DFT results

When CoPtNi6 (space group P4/mmm) is calculated with PET-OMat-S (machine-learned potential), the VRH shear modulus G is 90.62 GPa, the Young's modulus (Voigt–Reuss–Hill average) is 236.6 GPa, the second-order elastic constant C11 is 277.4 GPa, the second-order elastic constant C12 is 163.8 GPa, the second-order elastic constant C13 is 166.0 GPa and the second-order elastic constant C33 is 279.0 GPa. When MgGeAs₂ (space group Pna2₁) is calculated with PET-OMat-S (machine-learned potential), the VRH shear modulus G is 25.25 GPa, the Young's modulus (Voigt–Reuss–Hill average) is 64.94 GPa, the VRH Poisson's ratio is 0.286, the longitudinal wave velocity of the polycrystalline aggregate is 4.592 km/s, the transverse sound velocity v_t of the polycrystalline aggregate is 2.514 km/s and the Debye temperature Θ_D from the average sound velocity is 283.0 K. We ran SevenNet-l3i5 (machine-learned potential) on TiIrCo₂Si₄ (space group Pm) and found that its VRH shear modulus G is 47.18 GPa, its Young's modulus (Voigt–Reuss–Hill average) is 125.7 GPa, its VRH Poisson's ratio is 0.332, its longitudinal wave velocity of the polycrystalline aggregate is 4.952 km/s, its transverse sound velocity v_t of the polycrystalline aggregate is 2.484 km/s and its Debye temperature Θ_D from the average sound velocity is 354.9 K. We ran rigid-ion Morse (force field) on Sc₂ZnO₄ (space group R3m) and found that its VRH shear modulus G is 55.18 GPa, its Young's modulus (Voigt–Reuss–Hill average) is 149.2 GPa, its second-order elastic constant C11 is 276.8 GPa, its second-order elastic constant C12 is 205.1 GPa, its second-order elastic constant C13 is 91.10 GPa and its second-order elastic constant C33 is 226.1 GPa. We ran GFN1-xTB (tight binding) on GaN and found that its VRH shear modulus G is 52.93 GPa, its Young's modulus (Voigt–Reuss–Hill average) is 134.5 GPa, its second-order elastic constant C11 is 175.8 GPa, its second-order elastic constant C12 is 64.69 GPa, its second-order elastic constant C13 is 49.40 GPa and its second-order elastic constant C33 is 201.1 GPa. Experiment gives GaN (P63mc) a shear modulus of 120 GPa (isotropic average), a Young's modulus of 294 GPa, a C11 of 390 GPa (wurtzite), a C12 of 145 GPa (298 K), a C13 of 106 GPa (wurtzite, single crystal, bulk) and a C33 of 398 GPa (wurtzite). When wurtzite GaP is calculated with PBEsol, the VRH shear modulus G is 52.54 GPa, the Young's modulus (Voigt–Reuss–Hill average) is 130.6 GPa, the second-order elastic constant C11 is 161.8 GPa, the second-order elastic constant C12 is 53.49 GPa and the second-order elastic constant C13 is 35.56 GPa. In experiments on GaP (F-43m), the shear modulus is 56.5 GPa and the Young's modulus is 140 GPa. We ran PET-MAD-S 1.6+D3(BJ) (machine-learned potential) on NaLiHfMoO₆ (space group R3) and found that its VRH shear modulus G is 58.23 GPa, its Young's modulus (Voigt–Reuss–Hill average) is 146.1 GPa, its second-order elastic constant C11 is 181.7 GPa, its second-order elastic constant C12 is 51.79 GPa, its second-order elastic constant C13 is 57.86 GPa and its second-order elastic constant C33 is 194.4 GPa. When TiAgIr₂ (space group P4/mmm) is calculated with PET-OMat-S (machine-learned potential), the VRH shear modulus G is 103.8 GPa, the Young's modulus (Voigt–Reuss–Hill average) is 268.5 GPa, the second-order elastic constant C11 is 315.8 GPa, the second-order elastic constant C12 is 148.6 GPa, the second-order elastic constant C13 is 178.6 GPa and the second-order elastic constant C33 is 303.8 GPa. When AlP (space group F4̄3m) (lattice fixed to that of AlAs) is calculated with r2SCAN, the VRH shear modulus G is 48.57 GPa, the Young's modulus (Voigt–Reuss–Hill average) is 113.0 GPa, the second-order elastic constant C11 is 104.3 GPa, the second-order elastic constant C12 is 31.56 GPa and the second-order elastic constant C44 is 58.95 GPa. We ran PBE+D3(BJ) on coloradoite (HgTe) and found that its VRH shear modulus G is 13.76 GPa, its Young's modulus (Voigt–Reuss–Hill average) is 37.64 GPa, its second-order elastic constant C44 is 20.22 GPa, its transverse sound velocity v_t of the polycrystalline aggregate is 1.350 km/s and its Debye temperature Θ_D from the average sound velocity is 137.1 K. Experiment gives it a shear modulus of 14.7 GPa, a Young's modulus of 39.4 GPa (290 K, Hill average from single-crystal stiffnesses), a C44 of 20.5 GPa (zincblende, 300 K) and a Debye temperature of 141 K (from elastic constants, from ultrasonic elastic constants). We ran PET-OMat-S (machine-learned potential) on NbSi₂CGe₂ (space group Imm2) and found that its VRH shear modulus G is 36.04 GPa and its Young's modulus (Voigt–Reuss–Hill average) is 96.56 GPa. When YSiGeNbO₈ (space group I4̄m2) is calculated with SevenNet-l3i5 (machine-learned potential), the VRH shear modulus G is 80.76 GPa, the Young's modulus (Voigt–Reuss–Hill average) is 212.8 GPa, the second-order elastic constant C11 is 346.0 GPa, the second-order elastic constant C12 is 81.72 GPa, the second-order elastic constant C13 is 130.3 GPa and the second-order elastic constant C33 is 387.0 GPa. When AlBAs₂ (space group R3m) (lattice fixed to that of AlBP₂) is calculated with SevenNet-l3i5 (machine-learned potential), the VRH shear modulus G is 29.68 GPa, the Young's modulus (Voigt–Reuss–Hill average) is 82.23 GPa, the second-order elastic constant C11 is 156.1 GPa, the second-order elastic constant C12 is 77.45 GPa, the second-order elastic constant C13 is 106.2 GPa and the second-order elastic constant C33 is 212.7 GPa. When NiCd₄ (space group Im3̄m) is calculated with PET-OMat-S (machine-learned potential), the VRH shear modulus G is 26.43 GPa, the Young's modulus (Voigt–Reuss–Hill average) is 67.98 GPa, the second-order elastic constant C11 is 89.40 GPa, the second-order elastic constant C12 is 34.65 GPa, the second-order elastic constant C44 is 25.82 GPa and the VRH Poisson's ratio is 0.286. We ran PBEsol on CdHgZn₂Se₄ (space group P3m1) and found that its VRH shear modulus G is 18.67 GPa, its Young's modulus (Voigt–Reuss–Hill average) is 50.44 GPa, its second-order elastic constant C11 is 78.74 GPa, its second-order elastic constant C12 is 43.64 GPa, its second-order elastic constant C13 is 39.47 GPa and its second-order elastic constant C33 is 106.7 GPa. When Hg5SSe3Te (space group Imm2) is calculated with PET-OMat-S (machine-learned potential), the VRH shear modulus G is 14.15 GPa, the Young's modulus (Voigt–Reuss–Hill average) is 37.97 GPa, the VRH Poisson's ratio is 0.342, the longitudinal wave velocity of the polycrystalline aggregate is 2.811 km/s, the transverse sound velocity v_t of the polycrystalline aggregate is 1.378 km/s and the Debye temperature Θ_D from the average sound velocity is 146.4 K.